tetragonal PtS (platinum(II) sulfide) (space group #84) (ε_[110] = -3%, uniaxial) was studied in r2SCAN, where its atomic volume equals 17.0 Å3/atom. Experimentally, unstrained PtS (P42/mmc) has a volume of 18.36 Å³/atom (diffraction).
Within HSE06, tetragonal MoPt4 (space group #87) is found to have an atomic volume of 15.0 Å3/atom.